Simulation summary

Compound, Space group, System, Functional, Remark, Result, measured
GeTiSe3, R-3, -, r²SCAN+rVV10, -, formation energy -0.80 eV/atom, -
hexagonal KScO2, No. 194, "(11-20)-oriented surface, 6.4 Å thick film", r²SCAN+D3(BJ), -, E_surf 1.25 J m-2, -
LiGaS2, I-42d, -, HSE, -, formation energy -1.15 eV/atom, -
monoclinic ordered Rb0.5K0.5BiO2, No. 5, "(100)-oriented surface, 6.5 Å thick film", GGA-PBEsol, -, E_surf 0.39 J m-2, -
tetragonal Ti2Mn2Ir2AlGe, No. 115, "neutral titanium vacancy (VTi) (site 2 of 2), 32-atom supercell", r²SCAN, -, mean outward displacement of first-shell atoms from the defect site -0.302 angstrom; largest displacement of a host atom 0.619 angstrom, -
monoclinic RbGeF2Cl, No. 11, "(010)-oriented surface, 9.0 Å thick film", HSE, -, average nearest-neighbor distance 2.130 angstrom; separation of the film's two opposite outermost atomic planes 8.866 angstrom; shortest interatomic distance 1.808 angstrom, -
titanium dioxide-II, No. 60, "cerium on the titanium site (CeTi), 1/8 substitution", r²SCAN, doubtful: it includes the strain energy of another functional's geometry, energy of substitution -0.01 eV, -
orthorhombic barium indate (Ba2In2O5), No. 46, "germanium on the indium site (GeIn) (6-fold site), 1/8 substitution", r²SCAN, -, calculated largest spacing between adjacent energy levels near the Fermi level 1.315 eV; calculated E_gap (HOMO-LUMO) 0.000 eV, "Ba2In2O5 (Ima2): optical gap = 2.94 eV (at an unstated temperature, by diffuse reflectance spectroscopy, on a polycrystal)"